DFT results

At the optB88-vdW level, Ga2MoTi2 [P4/mbm, no. 127] shows a D(E) averaged from about 0.2 eV below to about 0.2 eV above EF of 0.668 states/eV per atom.

At the OFR2 level, SrTa7O9 [P4/mmm] shows a volume of 12.5 Å3/atom.

According to optPBE-vdW, ilmenite-type MgGeO3 ([1-100] axis strained uniaxially by -0.5%) has a strain energy of 0.249 meV atom⁻¹ and a σ (uniaxial, tension positive) of -1.395 GPa.

In experiments on FeYO3 (Pnma), the volume is 11.19 Å³/atom (diffraction). At the PBEsol level, FeYO3 [R-3c, no. 167] (remark: doubtful) shows a volume of 10.4 Å3/atom.

According to r²SCAN, Bi3Zn4Cs [P4/mmm, no. 123] has a calculated energy band gap of 0.00 eV.

At the PBEsol level, Ru2MnMg [R-3m, no. 166] shows a D(E) averaged from about 0.4 eV below to about 0.4 eV above EF of 1.094 states/eV per atom and a maximum site-projected spin moment of 2.368 μ_B.

As measured, YFe2 (Fd-3m) has a saturation moment per atom of 0.967 μB (0 K). At the PBEsol level, YFe2 [Fd-3m] shows a total magnetic moment per atom of 0.96 μ_B/atom.

At the HSE06 level, AlGa4AsN6 [R3, no. 146] shows a conduction-band effective mass of 0.30 m_0.

At the HSE06 level, VTiHf2O8 [Imm2, no. 44] shows a maximum site-projected spin moment of 0.981 μ_B.

According to HSE06, InZn2Sb2 [P-3m1, no. 164] (remark: doubtful: it includes the strain energy of another functional's geometry) has a formation energy per atom of -0.05 eV atom⁻¹.

At the RPA@r2SCAN level, AlHfMg2 [P4/mmm, no. 123] shows a formation energy per atom of -0.10 eV atom⁻¹.

According to EAM (force field), FeNiCo16 [C2/m] has a G_VRH of 59.97 GPa, a VRH Young's modulus of 161.4 GPa, a Poisson's ratio (Voigt–Reuss–Hill average) of 0.346, an isotropic aggregate VP of 5.394 km/s, an isotropic aggregate VS of 2.620 km/s and a Debye temperature (elastic) of 392.1 K.